DFT results

Q: What does r²SCAN give for the (11-20) surface plane of B2AsSb (space group R3m) (7.1 Å film)?
A: The EA is 4.61 eV.

Task: estimate the MACE-MPA-0 (machine-learned potential) result for a sheet of Ti4S4TeSe3 (space group P3m1) (1 layer) (remark: doubtful: it includes the strain energy of another functional's geometry).
Answer: heat of formation -1.16 eV per atom

Q: What does PBE give for RbCsGeF6 (space group F-43m)?
A: The theoretical density is 3.706 g/cm3, the average nearest-neighbor distance is 2.142 Å, the a is 8.987 Å, the average bond length from Rb to its 12 closest atoms is 3.203 Å and the average bond length from Cs to its 12 closest atoms is 3.203 Å.

Q: What does rVV10 give for a sheet of WMoSe4?
A: The IP is 5.31 eV.

Q: What does revPBE+D3(BJ) give for an isolated sheet of CaH2O2 (space group P-3m1) (1 layer)?
A: The IP is 4.82 eV.

Task: estimate the LDA result for Ge5Si3C4 (space group Pm).
Answer: density of states within about 0.4 eV of the Fermi energy 0.062 states/eV per atom

Task: estimate the HSE06 result for the (1 0 0) surface plane of alpha-PbO2-type tin dioxide (space group Pbcn) (9.6 Å film).
Answer: IP 9.06 eV
In experiments on SnO2 (rutile, P42/mnm), the ionisation energy is 8.5 eV.

Q: What does WC give for the (11-20) surface plane of ZnCdSeTe (space group R3m) (6.4 Å film)?
A: The EA is 3.95 eV.

Task: estimate the PBE result for the (0 1 0) surface plane of Bi3SbSeTe5 (space group Cm) (4.3 Å film).
Answer: surface energy γ 0.18 J/m^2

Task: estimate the r²SCAN result for InAlPAs (space group R3m).
Answer: theoretical largest energy gap near the Fermi level 1.106 eV and theoretical energy gap between occupied and unoccupied states 1.106 eV

Q: What does HSE06 give for La2ScAlO6 (space group R-3)?
A: The theoretical band-gap energy is 6.23 eV.

Q: What does PBEsol give for the (11-20) surface of InGaP2 (space group P3m1) (4.0 Å film)?
A: The EA is 3.84 eV.